Formula  Symmetry  System  Method  Remark  Result  measured
HfTiZr2O8  #121  (100) biaxial strain, ε = +3%  GGA-PBE  doubtful  electron effective mass 3.03 electron masses  -
La2YTaO7  Cmmm  at 7.5 GPa  GGA-PBEsol  -  volume 13.7 Å³ per atom  -
MnP-type FeP  #62  (010) biaxial strain, ε = +3%  vdW-DF-C09  -  magnetic moment 0.00 μB per atom  -
CdZn3S2Se2  #35  -  GGA-PBEsol  -  electron effective mass 0.12 electron masses  -
hcp Ru  -  2 GPa  GGA-PBEsol  -  lattice constant a 2.687 Å; lattice constant c 4.235 Å; density 12.68 g/cm³; mean distance to the nearest neighbour 2.625 Å; shortest distance from Ru to its first shell of neighbours 2.625 Å; longest distance from Ru to its first shell of neighbours 2.687 Å  Ru (P63/mmc) at ambient pressure: a = 2.71 Å (surface lattice constant of (0001)); Ru (hexagonal close packed, P63/mmc) at ambient pressure: density 12.2 g/cm³
TiMoRu2  P4/mmm  -  PET-OMAD-S (machine-learned potential)  -  shear modulus (Hill average) 104.5 GPa; Young's modulus (Hill average) 275.1 GPa; elastic constant C11 414.9 GPa; elastic constant C12 129.3 GPa; elastic constant C13 201.4 GPa; elastic constant C33 355.9 GPa  -
RuSbS  P21/c  -0.75% uniaxial strain along [010]  PET-MAD-S 1.6 (machine-learned potential)  -  volume 18.4 Å³ per atom  -
MgCdHF3  #63  (001) biaxial strain, ε = +0.5%  GLLB-SC  doubtful  electron effective mass 1.25 electron masses  -
LaOBiS2  -  freestanding sheet, biaxial strain ε∥ = +1%  GGA-PBEsol  -  electron affinity 4.55 eV  -
KYCuO3  #44  -  revPBE  -  computed band gap 0.00 eV  -
Nb3V2N5  #139  -  PET-OMat-S (machine-learned potential)  -  volume 10.3 Å³ per atom  -
CoAl  #164  -  MACE-MPA-0 (machine-learned potential)  -  volume 12.8 Å³ per atom  -
Th2Pd  #140  -  GGA-PBEsol  -  lowest optical phonon at the zone centre (negative if imaginary) 62.81 cm⁻¹  -
cubic Li3Sb  -  (111) biaxial strain, ε = -2.4%  GGA-PBE  -  lattice constant a 6.448 Å; density 3.534 g/cm³; mean distance to the nearest neighbour 2.776 Å; shortest distance from Li to its first shell of neighbours 2.775 Å; longest distance from Li to its first shell of neighbours 2.841 Å; strain normal to the (111) plane 0.072 %  unstrained Li3Sb (β, BiF3 type, Fm-3m): a = 6.572 Å; unstrained Li3Sb (β, Fm-3m): density 3.29 g/cm³
In2GaAlO6  Cm  +2% biaxial strain in the (001) plane  GGA-PBE  -  lattice constant a 12.88 Å; lattice constant b 3.303 Å; lattice constant c 6.009 Å; density 5.571 g/cm³; mean distance to the nearest neighbour 1.935 Å; shortest distance from Ga to its first shell of neighbours 1.933 Å  -
Y2Sc2AlN5  #160  -  SevenNet-l3i5 (machine-learned potential)  -  volume 12.2 Å³ per atom  -
AlCu  P-6m2  +2% uniaxial strain along [1-100]  r²SCAN  -  volume 13.4 Å³ per atom  unstrained AlCu (C2/m): volume 14.03 Å³/atom (diffraction)
Zn4SSeTe2  #8  -  HSE06@PBE  -  computed band gap 1.26 eV  -
TlPO3  #114  uniaxial strain ε = -0.5% along [001]  SevenNet-l3i5 (machine-learned potential)  -  volume 17.4 Å³ per atom  -
B6N5P  #8  -  GFN1-xTB (tight binding)  -  density of states within about 0.4 eV of the Fermi level 0.160 states/eV per atom  -
InGaAlN3  #156  (11-20) biaxial strain, ε = +0.75%  PET-OMat-S (machine-learned potential)  -  volume 10.5 Å³ per atom  -
PtFe  #12  -  GGA-PBEsol  -  mean distance from the Pt site to its 12 nearest neighbours 2.685 Å  -
CSi7  P-43m  -  r²SCAN  -  volume 17.3 Å³ per atom  -
WVSeTe3  #156  -  vdW-DF-cx  doubtful: it includes the strain energy of another functional's geometry  formation energy -0.24 eV per atom  -